Ag2In2SeTe3 (space group Pm) (Pm order with 50% unlike pairs) was studied in PBE+D3(BJ) (remark: doubtful: it includes the strain energy of another functional's geometry), where its energy relative to the C2 ordering equals 55.24 meV per atom.
orthorhombic Cd4MnTe5 (space group Imm2) was studied in MACE-MPA-0 (machine-learned potential), where its mean atomic volume equals 36.0 Å³ per atom.
tetragonal ZnHg3SeTe3 (space group P4/mmm) was studied in DFT (PBEsol), where its mean atomic volume equals 25.2 Å³ per atom.
cubic LiCu3O2 (space group Pn-3m) was studied in MACE-MPA-0 (machine-learned potential), where its minimum optical phonon frequency ω_min at the Γ point (imaginary modes negative) equals -156.7 cm^-1.
Within r2SCAN meta-GGA, trigonal Sr3ZrTiRuO9 (space group P3m1) is found to have a magnetic moment of 0.13 Bohr magnetons per atom.
Within DFT (PBE), Bi-IV (space group Cmce) (+1.8% shear strain between [010] and [100]) (remark: doubtful: the k-mesh, or the interpolation on it, may be too coarse) is found to have an average DOS within approximately ±0.2 eV of the Fermi level of 0.555 states/eV per atom.
Within TPSS, monoclinic InGa5AsSb5 (space group Cm) (remark: doubtful: it includes the strain energy of another functional's geometry) is found to have a ΔE_f of -0.13 eV per atom.
A sheet of H2CdO2 (+2% biaxial strain in its plane) was studied in HSE06@PBE, where its ionization potential (IP) equals 5.78 eV.
cubic LiLu4AlTe8 (space group F-43m) was studied in MACE-MPA-0 (machine-learned potential), where its mean atomic volume equals 33.1 Å³ per atom.
Mn3IrC (space group P-4m2) (on the lattice of Mn3IrN) was studied in DFT (PBE), where its magnetic moment equals 0.00 Bohr magnetons per atom.
tetragonal Fe3Co2 (space group I4/mmm) (under biaxial strain of +0.75% in the (001) plane) was studied in DFT (PBE), where its average DOS within approximately ±0.2 eV of the Fermi level equals 0.608 states/eV per atom, its spin polarization near the Fermi level equals -54.05 % and its max. atomic spin moment m_s equals 2.793 μB.
hexagonal LaRu3Si2 (space group P6/mmm) (under biaxial strain of -1.2% in the (0001) plane) was studied in DFT (PBEsol), where its mean atomic volume equals 16.1 Å³ per atom. In experiments on unstrained LaRu3Si2 (P63/m), the volume is 16.55 Å³/atom (diffraction).